DFT results

We ran r2SCAN on Ba2IrAu [R3m] and found that its V/N is 38.8 Å3/atom.
When tetragonal CaPb₂Se₃ [I4/mmm] is calculated with MS2, the V/N is 27.9 Å3/atom.
We ran HISS on rhombohedral Ni₃Te₄ [R3̄m] (at p = 15 GPa) and found that its V/N is 17.3 Å3/atom.
When trigonal ordered Cd₀.₈₇₅Hg₀.₁₂₅S₀.₇₅Se₀.₂₅ [P3m1] is calculated with SevenNet-0 (machine-learned potential), the V/N is 27.3 Å3/atom.
We ran HSE06+D3 on trigonal C₂H₅NO₂ [P3₁] (at p = 4 GPa) and found that its V/N is 6.9 Å3/atom. In experiments on C2H5NO2 (P32) at ambient pressure, the volume is 7.80 Å³/atom (173 K, diffraction).
We ran PET-OMat-S (machine-learned potential) on tetragonal TaRu₄Ge₃ [I4/mmm] and found that its V/N is 14.6 Å3/atom.
When hexagonal delafossite YCuO₂ is calculated with PBEsol, the V/N is 15.1 Å3/atom.
When orthorhombic V₆CrRu [Cmmm] is calculated with r2SCAN, the V/N is 12.9 Å3/atom.